| Compound | Space group | System | Method | Calculated band-gap energy [eV] | measured |
|---|---|---|---|---|---|
| TaCoNi2 | Amm2, #38 | biaxially strained by +3% in the (001) plane, cell otherwise fixed | DFT-PBEsol | 0.0 | - |
| Cd6Zn4Se2TeS7 | Pm, #6 | - | B3LYP | 1.4 | - |
| chalcopyrite CuAlSe2 | I-42d | +3% biaxial strain in the (100) plane | DD-r2SCANH | 2.2 | unstrained CuAlSe2 (I-42d): band gap = 2.67 eV (direct) |
| SnTa2TiO8 | P2/m, #10 | 7.5 GPa | PBEsol+DMFT | 0.0 | - |
| TaO | I-4m2, #119 | - | BEEF-vdW | 0.0 | - |
| SnSi6C3 | R3m | - | DFT-HSE06 | 0.0 | - |
| AgIn5 | I4/mcm | at 3 GPa | HSE12 | 0.0 | - |
| BaSrIn4O8 | P1, #1 | - | DFT-HSE06 | 2.7 | - |
| CaTiPb2O6 | P4mm, #99 | - | HSEsol | 1.6 | - |
| ErNiGa5 | P4/mmm, #123 | keeping the ScNiGa5 lattice | DFT-r2SCAN | 0.0 | - |
| Ga4Al3InAs6P2 | Cm, #8 | - | DFT-PBEsol | 0.9 | - |
| Pd3WSe5 | R3, #146 | - | DFT-HSE06 | 0.0 | - |
| C4H12Cl2CoN20 | P4nc, #104 | - | DD-RSH-CAM | 7.2 | - |
| C6H2Br2N2O | P212121, #19 | 3 GPa | HSE06+D3(BJ) | 2.5 | - |
| BeHg5S4Te2 | P3m1, #156 | keeping the BeCd5S4Te2 lattice | DFT (LDA) | 0.0 | - |
| SiBi4Te7 | P-3m1, #164 | -0.75% (0001) biaxial strain | rev-vdW-DF2 | 0.4 | - |
| MgTe | F-43m | - | DFT-HSE06 | 3.3 | band gap = 3.67 eV (2 K) |
| A15 V3Pd | - | - | optB86b-vdW | 0.0 | band gap = 0 eV (A15, a metal, no gap) |
| ScNi6Bi | P4/mmm, #123 | - | AM05 | 0.0 | - |
| C12H4Br4O2 | P21/c, #14 | 6 GPa | HSE06+D3(BJ) | 1.3 | - |
| CuGaSiSe4 | C2, #5 | - | DFT (LDA) | 1.5 | - |
| In2AlP2As | Cm | on the lattice of In2GaP2As | MS0 | 1.4 | - |
| Be2Zn2STe3 | Pmm2, #25 | 2 GPa | B1WC | 2.3 | - |
| In2ZrCl6 | R-3 | - | DFT-HSE06 | 3.5 | - |